chalcopyrite CdGeAs2: theory against experiment

Formation energy. Calculations give -0.145 eV/atom with PBE0, -0.147 eV/atom with PET-MAD-S 1.6 (machine-learned potential), -0.06 eV/atom with optB86b-vdW, -0.153 eV/atom with r2SCAN, -0.068 eV/atom with rev-vdW-DF2, -0.137 eV/atom with r2SCAN+D3, -0.079 eV/atom with MS2, -0.06 eV/atom with N12, -0.048 eV/atom with WC, -0.104 eV/atom with SevenNet-0 (machine-learned potential), -0.055 eV/atom with PBEsol, -0.145 eV/atom with HSE06, -0.144 eV/atom with r2SCAN+D4 and -0.099 eV/atom with PBE. Experiment gives -64.8 kJ/mol, or -0.168 eV/atom (formation enthalpy).

C11. Calculations give 89.12 GPa with PBEsol, 79.2 GPa with PBE, 83.3 GPa with optB86b-vdW, 87.2 GPa with AM05, 60.93 GPa with SevenNet-0 (machine-learned potential), 84.09 GPa with PET-OMAD-S (machine-learned potential), 93 GPa with SCAN, 95.9 GPa with PBE0, 95.5 GPa with LDA, 82.6 GPa with vdW-DF3-opt2, 92.1 GPa with MS2, 94.8 GPa with r2SCAN+rVV10, 94.6 GPa with r2SCAN+D4 and 94 GPa with HSE06. Measurements give 98 GPa (single crystal).

Bulk modulus. Calculations give 52.5 GPa with PBE, 51.2 GPa with rVV10, 63.4 GPa with r2SCAN+D4, 64.88 GPa with LDA, 62 GPa with SCAN, 52.4 GPa with B3LYP, 50.99 GPa with optB88-vdW, 61.1 GPa with revPBE+D3, 62.9 GPa with PBE0, 60.82 GPa with PBEsol, 56.5 GPa with optB86b-vdW, 61.3 GPa with r2SCAN, 64 GPa with r2SCAN+rVV10 and 59.1 GPa with PBEsol, Reuss's bound at 300 K, on the crystal relaxed again in that. In the lab it is 69.7 GPa.

Longitudinal speed of sound. Calculations give 4.16 km/s with vdW-DF-cx, 4.227 km/s with PBEsol, 4.34 km/s with r2SCAN+rVV10, 4.32 km/s with r2SCAN, 4.32 km/s with LDA, 4.09 km/s with PBE, 4.35 km/s with r2SCAN+D4, 4.295 km/s with PET-MAD-S 1.6+D3(BJ) (machine-learned potential), 4.03 km/s with rVV10, 3.511 km/s with SevenNet-0 (machine-learned potential), 4.21 km/s with LAK, 3.81 km/s with vdW-DF2, 4.16 km/s with revPBE+D3 and 4.01 km/s with BEEF-vdW. In the lab it is 3.78 km/s.

Lattice constant a. Calculations give 5.952 Å with revPBE+D3, 6.076 Å with B3LYP, 5.985 Å with HSE06, 5.943 Å with PBEsol, 5.984 Å with r2SCAN, 6.107 Å with BEEF-vdW, 5.976 Å with PBE+D3, 6.055 Å with PBE, 6.103 Å with revPBE, 5.978 Å with PBE0, 5.956 Å with r2SCAN+rVV10, 5.959 Å with r2SCAN+D4, 6.038 Å with optB88-vdW and 5.99 Å with revTPSS. In the lab it is 5.943 Å (chalcopyrite, 298 K), 5.943 Å (298 K, X-ray diffraction), 5.945 Å (tetragonal chalcopyrite, high-resolution XRD) and 5.943 Å.

Debye temperature. Calculations give 274 K with HSE06, 171.4 K with SevenNet-0 (machine-learned potential), 267.9 K with r2SCAN, 267 K with SCAN, 247 K with PET-OMAD-S (machine-learned potential), 267 K with r2SCAN+D3, 250 K with PBE, 277 K with PBE0, 249 K with rev-vdW-DF2, 265 K with LDA, 262 K with PET-MAD-S 1.6+D3(BJ) (machine-learned potential), 266 K with B3LYP, 250 K with vdW-DF3-opt2 and 258.4 K with PBEsol. In the lab it is 253 K (single crystal), 241 K (chalcopyrite, calorimetric, 0 K value, low-temperature specific heat) and 257 K (chalcopyrite, 4.2 K, from elastic constants).

Electronic dielectric constant. Calculations give 13.7 with r2SCAN+rVV10 with independent particles and G0W0's gap, on the r2SCAN+rVV10 structure, 13.2 with r2SCAN+rVV10 with independent particles and HSE06's gap, on the r2SCAN+rVV10 structure, 15.62 with r2SCAN, 13.2 with r2SCAN+rVV10 shifted to the HSE06 gap and 15.2 with r2SCAN+rVV10 with independent particles and r2SCAN+rVV10's gap, on the r2SCAN+rVV10 structure. In the lab it is 12.984 (chalcopyrite, along c), 12.405 (chalcopyrite, in the basal plane), 12.867 (chalcopyrite, along c) and 12.253 (chalcopyrite, in the basal plane).

Density. Calculations give 5.73 g/cm³ with HSE06+D3, 5.58 g/cm³ with r2SCAN+rVV10, 5.57 g/cm³ with r2SCAN+D4, 5.67 g/cm³ with HSEsol, 5.5 g/cm³ with r2SCAN, 5.49 g/cm³ with HSE06, 5.277 g/cm³ with PBE and 5.564 g/cm³ with PBEsol. In the lab it is 5.6 g/cm³ (chalcopyrite, 298 K, crystalline), 5.612 g/cm³ (chalcopyrite, 298 K, X-ray), 5.614 g/cm³ (tetragonal, single crystal) and 5.613 g/cm³ (chalcopyrite, X-ray).

C33. Calculations give 86.24 GPa with LDA, 85.4 GPa with PBE0, 62 GPa with BLYP, 80.13 GPa with PBEsol, 67.1 GPa with rVV10, 83.7 GPa with HSE06, 66.7 GPa with revPBE, 71.3 GPa with revTPSS, 82.2 GPa with OFR2, 81.23 GPa with r2SCAN, 59.07 GPa with SevenNet-0 (machine-learned potential), 71 GPa with PBE, 75.7 GPa with PBE+D3 and 83.3 GPa with r2SCAN+rVV10. Experiment gives 86.6 GPa (single crystal) and 83.4 GPa (chalcopyrite, single crystal, 290 K, ultrasonic wave velocity).

Pressure slope of the gap. Calculations give 87.2 meV/GPa with r2SCAN+rVV10. Measurements give 93 meV/GPa (chalcopyrite, 300 K, absorption).